First-principles data

When TiHg intermetallic (Pmma) is calculated with DFT-r2SCAN, the wavenumber of the lowest-lying optical phonon at the Brillouin zone centre (negative if imaginary) is 64.33 1/cm. When CsRbCa2Sb2 (P4mm) is calculated with PET-OMat-S (machine-learned potential), the bulk elastic modulus is 17 GPa. When BiSbTe3 (P2/m) is calculated with rVV10 (remark: doubtful: the gap is so narrow that the bands may be crossed or inverted), the calculated smallest direct gap is 0.088 eV. We ran rev-vdW-DF2 on Ca6HfSe2S6 (Fm-3m) and found that its wavenumber of the lowest-lying optical phonon at the Brillouin zone centre (negative if imaginary) is 83.40 1/cm. We ran DFT (LDA) on Al3PAs2 (P3m1) and found that its bulk elastic modulus is 80 GPa. Experiment gives Fe2NiSi (F-43m) a saturation moment per atom of 1.025 μB (inverse Heusler, Hg2CuTi type, SQUID magnetometry). When the iron nickel silicide Fe2NiSi (F-43m) is calculated with vdW-DF, the magnetic moment is 1.3 Bohr magnetons per atom. We ran HSEsol on W2CrSe4Te2 (P3m1) (-3.6% uniaxial strain along [0001], other dimensions held) (remark: not the ground state; doubtful) and found that its calculated smallest direct gap is 1.183 eV. When Ti2VCN2 (Cm) is calculated with DFT-PBEsol, the crystal density is 5.486 g/cm³, the average nearest-neighbor distance is 2.076 Å, the length of lattice vector a is 7.240 Å, the unit-cell parameter b is 2.860 Å, the c is 5.637 Å and the conventional unit-cell parameter β is 104.5 degrees. We ran TASK on the potassium silver zirconium selenide KAg3ZrSe4 (P-43m) and found that its effective mass of electrons is 0.35 m0. In the lab, unstrained AgAlO2 (P63/mmc) shows a volume of 11.09 Å³/atom (diffraction). When delafossite AgAlO2 (R-3m) (+1.6% biaxial strain in the (10-10) plane) is calculated with r2SCAN+D4, the cell volume per atom is 11 A^3/atom. We ran DFT-r2SCAN on AgReO4 (I-4) and found that its elastic modulus C11 is 2.29 GPa, its elastic modulus C12 is 0.17 GPa, its elastic modulus C13 is 1.41 GPa, its elastic modulus C33 is 1.28 GPa and its elastic modulus C44 is 0.07 GPa. We ran PET-MAD-S 1.6 (machine-learned potential) on the sodium indium iodide Na2InI3 (Immm) and found that its bulk elastic modulus is 17 GPa.